| Crystal | Symmetry | Case | Functional | Remark | Result | observed |
|---|---|---|---|---|---|---|
| ordered Mg0.75Zn0.25O | Imm2 | -1% uniaxial strain along [100] | rSCAN | - | theoretical smallest valence-to-conduction band gap at the same k-point 3.277 eV | - |
| In3Al2NP4 | R3m | - | PET-OMAD-S (machine-learned potential) | - | bulk elastic modulus 79 GPa | - |
| TaMoSe3Te | P3m1 | - | LDA | - | density of states within about 0.2 eV of the Fermi energy 0.646 states/eV per atom | - |
| TaNbCo4 | R-3m | -1% uniaxial strain along [1-100] | PET-OMat-S (machine-learned potential) | - | cell volume per atom 12.6 Å³ per atom | - |
| Li3TaSe2Te2 | F-43m | - | r²SCAN | doubtful | directionally averaged hole effective mass (harmonic mean) 1.324 m₀ | - |
| cubic perovskite lead metastannate | Pm-3m | - | GW (G0W0 from LDA) | - | theoretical energy gap 2.45 eV | PbSnO3 (Fd-3m): band gap = 2.8 eV (powder, UV-vis diffuse reflectance) |
| orthorhombic tridymite (silica) | C222_1 | - | PBE | - | lowest optical-branch frequency at the BZ center (negative for an imaginary mode) 55.30 cm-1 | - |
| ScIn2BN4 | P3m1 | - | r²SCAN | - | formation energy from the elements -0.39 eV/atom | - |
| silver gallium oxide (AgGaO2) | P3m1 | - | LDA | - | a 3.090 Å; c lattice constant 6.114 Å; mass density 6.885 g/cm³; average nearest-neighbor distance ⟨d_NN⟩ 1.913 Å | - |
| Mn5Ge3 | P63/mcm | - | WC | - | magnetic moment per atom 1.70 μB per atom | saturation moment per atom = 1.56 μB (Mn5Si3 type) |
| YPd3Ge | P4mm | - | PET-MAD-S 1.6 (machine-learned potential) | - | bulk elastic modulus 116 GPa | - |
| Mn2Cu3Ni3 | P4mm | - | PBEsol | - | formation energy from the elements 0.00 eV/atom | - |
| vanadyl arsenate (VAsO5) | Pmn2_1 | -1.5% biaxial strain in the (001) plane | LDA | - | theoretical smallest valence-to-conduction band gap at the same k-point 1.611 eV | - |
| WIr3 | Pm-3m | - | MACE-MPA-0 (machine-learned potential) | without LO-TO splitting | top zone-centre optical mode 161 cm-1 | - |
| Hf2SnSiO8 | I-4m2 | +2% biaxial strain in the (100) plane | PBE | - | electron band mass 0.56 m₀ | - |
| Sn3S5Se | P3m1 | -0.75% biaxial strain in the (0001) plane | PET-OMat-S+D3(BJ) (machine-learned potential) | - | cell volume per atom 23.1 Å³ per atom | - |
| Al4Te2SeS | P3m1 | - | PBE+D3 | - | directionally averaged hole effective mass (harmonic mean) 0.424 m₀ | - |
| Ti2Si3C5 | R3m | +1.2% biaxial strain in the (0001) plane | PET-OMat-S (machine-learned potential) | - | strain energy per atom 4.136 meV atom⁻¹; mean in-plane stress (negative in compression) 4.662 GPa | - |
| B2 ruthenium aluminide | Pm-3m | - | revPBE | without LO-TO splitting | top zone-centre optical mode 309 cm-1 | - |
| cobalt monosilicide (CoSi) | Pmmn | - | PBE | without LO-TO splitting | top zone-centre optical mode 385 cm-1 | CoSi (B20 cubic, P213): highest zone-centre phonon = 423.4 cm⁻¹ (single crystal, 40 K, inelastic neutron scattering) |
| PbSiC2 | P3m1 | - | PBE | - | cell volume per atom 14.3 Å³ per atom | - |
| Na2PbO2 | C2/c | on the lattice of Ag2PbO2 | SCAN | - | directionally averaged hole effective mass (harmonic mean) 1.474 m₀ | - |
| AuHg | P63/mmc | - | PBE | - | C13 46.15 GPa; C33 161.4 GPa; C44 16.22 GPa; Drude plasma energy ħω_p averaged over directions 6.206 eV; bare in-plane plasma frequency ω_p,ab 6.492 eV; Drude ħω_p (c-axis component) 5.590 eV | - |
| Ge2Si | C2/m | +1% biaxial strain in the (001) plane | AM05 | - | strain energy per atom 2.130 meV atom⁻¹; mean in-plane stress (negative in compression) 1.532 GPa | - |